Simulation summary

When VTaNbC3 (space group C2) is calculated with PBEsol, the volume is 10.3 Å³/atom. We ran PET-OMAD-S (machine-learned potential) on Y₂PS (space group C2/m) and found that its volume is 21.2 Å³/atom. We ran PBEsol+D3(BJ) on wurtzite MgTe (space group P63mc) (+3% biaxial strain in the (0001) plane) and found that its volume is 33.0 Å³/atom. As measured, unstrained MgTe (P63mc) has a volume of 32.42 Å³/atom (diffraction). When ScPdNiIn (space group F4̄3m) is calculated with LDA, the volume is 15.5 Å³/atom. We ran HSE06 on CaCO₃ (calcium carbonate) (space group R32) and found that its volume is 12.6 Å³/atom. In experiments on CaCO3 (R-3c), the volume is 12.14 Å³/atom (diffraction). We ran mBEEF on MgSc₂ZrO (space group P4/mmm) and found that its volume is 18.0 Å³/atom. When HfTiOS (space group P-3m1) is calculated with MACE-MPA-0 (machine-learned potential), the volume is 13.6 Å³/atom. When Ti₆In₂N (space group P3̄m1) is calculated with LDA, the volume is 15.4 Å³/atom. When CdMgSSe (space group P3m1) is calculated with r²SCAN, the volume is 25.8 Å³/atom. When stannite-type AZTS is calculated with vdW-DF3-opt1, the volume is 22.5 Å³/atom. When InTiGa₂ (space group P4/mmm) is calculated with AM05, the volume is 17.0 Å³/atom. When chalcopyrite CdGeP2 (space group I-42d) (-1% biaxial strain in the (110) plane) is calculated with MACE-MPA-0 (machine-learned potential), the volume is 23.0 Å³/atom. Measurements on unstrained CdGeP2 (I-42d) find a volume of 22.15 Å³/atom (diffraction).